DFT results

At the revTPSS level, cubic ThAg2Cd (Fm-3m, cubic) shows a ΔH_f of -0.15 eV/atom.
At the r2SCAN+rVV10 level, hexagonal LaScCu4 (P6/mmm, hexagonal) shows a ΔH_f of -0.20 eV/atom.
At the r2SCAN level, Zr15PdSi16 (C2) shows a ΔH_f of -0.90 eV/atom.
At the PBEsol level, Hf4C3N (R-3m) shows a ΔH_f of -1.26 eV/atom.
At the r2SCAN level, NaGeSbTe3 (P3m1) shows a ΔH_f of -0.36 eV/atom.
According to r2SCAN, hexagonal Rh2Ta9S6 (P-62m, hexagonal) has a ΔH_f of -0.83 eV/atom.
According to r2SCAN, HfZrN (Pmn21) has a ΔH_f of -1.37 eV/atom.
According to r2SCAN+rVV10, cubic CuSe2 (Pa-3, cubic) has a ΔH_f of -0.14 eV/atom. Experiment gives CuSe2 (Pnnm) a formation enthalpy of -43.1 kJ/mol (at 298 K, by calorimetry).
According to r2SCAN, V2Au4C (P-3m1) (no spin) has a ΔH_f of -0.27 eV/atom.
According to r2SCAN, monoclinic V(SH)S (Pm, monoclinic) has a ΔH_f of -0.75 eV/atom.
At the r2SCANh level, triclinic Ag8Cd15Ga8GeS32 (P1, triclinic) shows a ΔH_f of -0.73 eV/atom.
According to HSE06+D3, orthorhombic CdGaSbTe (Pmn21, orthorhombic) has a ΔH_f of -0.30 eV/atom.
According to r2SCAN, La2SeF4 (R-3m) has a ΔH_f of -4.03 eV/atom.
At the r2SCAN level, orthorhombic Sr2Ni (Pnma, orthorhombic) shows a ΔH_f of 0.00 eV/atom.
At the r2SCAN level, Pd18Ge9F (P-6) (no spin) shows a ΔH_f of -0.54 eV/atom.
At the r2SCAN level, Sc4SnTe4 (C2/m) shows a ΔH_f of -1.26 eV/atom.
At the r2SCAN level, rhombohedral Fe7RhSe16 (R-3, rhombohedral) shows a ΔH_f of -0.29 eV/atom.
At the rev-vdW-DF2 level, rhombohedral AlAsO3 (R-3, rhombohedral) shows a ΔH_f of -2.25 eV/atom.
According to r2SCAN, tetragonal Hf2CoCuSn2 (P-4m2, tetragonal) has a ΔH_f of -0.44 eV/atom.
At the r2SCAN+rVV10 level, trigonal Ca2Ga2Se2S3 (P-3m1, trigonal) shows a ΔH_f of -1.49 eV/atom.
According to r2SCAN, orthorhombic CaPrAlO4 (Cmcm, orthorhombic) has a ΔH_f of -3.46 eV/atom.
According to HSE06, monoclinic Ni15FeSi8O32 (C2/m, monoclinic) has a ΔH_f of -2.10 eV/atom.
According to r2SCAN, hexagonal Sc2In (P63/mmc, hexagonal) has a ΔH_f of -0.48 eV/atom.
At the r2SCAN level, cubic Pr3HoO6 (Ia-3, cubic) shows a ΔH_f of -3.65 eV/atom.